Computed values

crystal  space group  system  method  theoretical band gap [eV]  measured
AgInTe2  I-42d  (110) surface, 4.5 Å film  HSE06@PBE  2.4  bulk AgInTe2 (I-42d): band gap = 1.04 eV
ordered SnS1.5Se0.5  #6  sheet, number of layers: 2  HSE06@PBE  1.7  -
In2O2ClBr  #25  sheet, number of layers: 2  GLLB-SC  3.9  -
low cristobalite (silica)  -  (001) face, 21.1 Å thick film  DFT-r2SCAN  4.5  bulk SiO2 (quartz, P3121): band gap = 9.0 eV (approximate)